Task: estimate the Stillinger-Weber (force field) result for wurtzite cadmium monosulfide (uniaxial [1-100] strain of +1%).
Answer: mean atomic volume 25.0 Å³/atom
Measurements on unstrained CdS (P63mc) find a volume of 25.12 Å³/atom (diffraction).

Q: What does DFT-HSE06 give for Zn6PdCa in P4/mmm, #123?
A: The mean atomic volume is 18.8 Å³/atom.